Simulation summary

1. rock-salt yttrium monosulfide: vdW-DF2 volume 22.8 Å3/atom [lab value: volume = 20.65 Å³/atom (diffraction)]
2. ordered InSe0.5S0.5 (space group P-6m2), -1.5% biaxial strain in the (0001) plane: PET-OMat-S+D3(BJ) (machine-learned potential) volume 27.3 Å3/atom